Simulation summary

Calculations on Al2GaP2As (Cm, monoclinic) with PET-OMat-S (machine-learned potential) yield a volume of 21.8 Å³/atom.

With PBE, we obtain for ZnSe (P63mc, hexagonal) (on the lattice of ZnS) (remark: without LO-TO splitting) a highest zone-center phonon of 264 cm-1. Measurements on unstrained ZnSe (zincblende, F-43m) find a highest zone-centre phonon of 207 cm⁻¹ (Raman scattering).

Calculations on a two-dimensional crystal of WS2 (+1% biaxial strain in its plane) with WC yield a calculated smallest direct gap of 1.804 eV.

With r2SCAN, we obtain for Ta4Co7Ni (C2/m) (remark: doubtful: it includes the strain energy of another functional's geometry) a formation energy of -0.09 eV/atom.

Calculations on ordered CdSe0.5Te0.5 (P-4m2, tetragonal) (+1% biaxial strain in the (001) plane) with PBEsol yield a lowest optical phonon at the zone centre (negative if imaginary) of 39.12 cm⁻¹.

With r2SCAN, we obtain for ordered CuS0.5Se0.5 (P-6m2, hexagonal) (at 4 GPa) a density of states within about 0.2 eV of the Fermi level of 0.681 states/eV per atom and a mean Fermi velocity of 4.443 10⁵ m/s.

Calculations on SnGe4Si7 (Cm, monoclinic) (+1.5% uniaxial strain along [010]) with mBJ yield an electron effective mass of 0.31 m_e.

Calculations on Ni2GaBi (Pmn21, orthorhombic) (+0.75% uniaxial strain along [001]) with PBE yield a longest distance from Bi to its first shell of neighbours of 3.451 Å and a mean transverse strain of -0.309 %.

Calculations on ordered Sc0.6Al0.4N (R-3m, rhombohedral) (-4.5% biaxial strain in the (0001) plane, other dimensions held) with PET-OMat-S (machine-learned potential) yield an energy relative to the unstrained cell of 78.69 meV/atom and a mean in-plane stress, positive in tension of -29.91 GPa.

With PBE, we obtain for CoNiSi4 (R-3m, rhombohedral) a density of states within about 0.4 eV of the Fermi level of 0.217 states/eV per atom.

Calculations on AgTlSe (Pnma) with PBEsol yield an electron effective mass of 0.18 m_e.

Calculations on Ti3NbAl2C2 (P3m1, trigonal) with LDA yield a lattice constant a of 3.021 Å, a lattice constant c of 13.61 Å, a density of 4.854 g/cm³ and a mean distance to the nearest neighbour of 2.276 Å.